Calculated properties

We ran hybrid DFT (HSE06) on Br substituting for Cl (next to 3 K, 1 Rb and 2 Tl) in RbK2TlCl4 in P2/m (1 in 16) and found that its computed largest gap near E$_{F}$ is 5.074 eV and its computed electronic gap between occupied and empty levels is 5.074 eV. We ran HSE12 on neutral V$_\text{As}$ in NaSeAsS in Cc (periodic cell with 32 atoms) and found that its computed largest gap near E$_{F}$ is 1.271 eV, its computed electronic gap between occupied and empty levels is 1.271 eV, its total magnetic moment per cell is 1 μB and its largest atomic spin magnetic moment is 0.288 μB. When Rh$_\text{Ge}$ (site 2 of 2) in GeS$_{2}$ in Fdd2 (1 in every 12 substituted) is calculated with r2SCANh (remark: doubtful), the computed largest gap near E$_{F}$ is 1.141 eV. Experimentally, undoped GeS2 (amorphous) has an optical gap of 3.07 eV. We ran DFT (r2SCAN) on Te$_\text{Sn}$ in Sn$_{2}$TiO$_{4}$ in P4$_{2}$/mbc (1 in every 8 substituted) (remark: doubtful) and found that its computed largest gap near E$_{F}$ is 0.336 eV. Experimentally, undoped Sn2TiO4 (P42/mbc) has a band gap of 1.5 eV (powder, surface photovoltage spectroscopy). When neutral Sr$_\text{Ba}$ in Ba$_{2}$SrV$_{2}$O$_{8}$ in R-3m (periodic cell with 26 atoms) is calculated with RS-DDH, the computed largest gap near E$_{F}$ is 6.133 eV and the computed electronic gap between occupied and empty levels is 6.133 eV. We ran DFT-LDA on Sn$_\text{Al}$ in Cu$_{2}$AlBS$_{4}$ in I-4 (1 in every 4 substituted) and found that its computed largest gap near E$_{F}$ is 0.692 eV and its computed electronic gap between occupied and empty levels is 0.000 eV. We ran DFT (r2SCAN) on neutral V$_\text{Se}$ (5-fold site) in K$_{2}$Se$_{5}$ in C2/m (periodic cell with 28 atoms) and found that its computed largest gap near E$_{F}$ is 1.133 eV and its computed electronic gap between occupied and empty levels is 1.133 eV. We ran DFT-LDA on Cs2PbGeBr6 in Fm-3m and found that its computed largest gap near E$_{F}$ is 0.764 eV and its computed electronic gap between occupied and empty levels is 0.764 eV. We ran hybrid DFT (HSE06) on enargite-type Cu$_{3}$PSe$_{4}$ and found that its computed largest gap near E$_{F}$ is 1.083 eV and its computed electronic gap between occupied and empty levels is 1.083 eV. In the lab, it shows a band gap of 1.35 eV (optical band gap). We ran DD-RSH-CAM on neutral As$_\text{Al}$ in Al$_{2}$AsBi in I-42d (periodic cell with 32 atoms) and found that its computed largest gap near E$_{F}$ is 0.417 eV and its computed electronic gap between occupied and empty levels is 0.417 eV. We ran r2SCAN+rVV10 on Nb$_{4}$Co$_{5}$Sb$_{5}$ in I-4 and found that its computed largest gap near E$_{F}$ is 1.176 eV and its computed electronic gap between occupied and empty levels is 1.176 eV. When kesterite Cu2ZnGeS4 is calculated with LC-ωPBE, the computed largest gap near E$_{F}$ is 6.833 eV and the computed electronic gap between occupied and empty levels is 6.833 eV. In the lab, it shows a band gap of 2.25 eV (single crystal, spectroscopic ellipsometry at room temperature). We ran r2SCAN0 on neutral S$_\text{Se}$ in ordered CdS$_{0.5}$Se$_{0.5}$ in Pmmn (periodic cell with 32 atoms) and found that its computed largest gap near E$_{F}$ is 1.645 eV and its computed electronic gap between occupied and empty levels is 1.645 eV. When Sc$_\text{Zr}$ (next to 6 S) in Hf$_{3}$Zr$_{2}$S$_{6}$Se$_{4}$ in P3m1 (1 in every 6 substituted) is calculated with rVV10 (remark: doubtful), the computed largest gap near E$_{F}$ is 0.313 eV. We ran hybrid DFT (HSE06) on Hf$_\text{Mg}$ in MgCu$_{2}$SiS$_{4}$ in Pmn2$_{1}$ (1 in every 4 substituted) and found that its computed largest gap near E$_{F}$ is 2.191 eV and its computed electronic gap between occupied and empty levels is 0.697 eV. In experiments on undoped MgCu2SiS4 (orthorhombic, Pmn21), the band gap is 3.2 eV. When Te$_\text{Se}$ (next to 6 Pb) in MgPb$_{2}$Se$_{3}$ in P-3m1 (1 in every 12 substituted) is calculated with LAK, the computed largest gap near E$_{F}$ is 0.989 eV and the computed electronic gap between occupied and empty levels is 0.989 eV.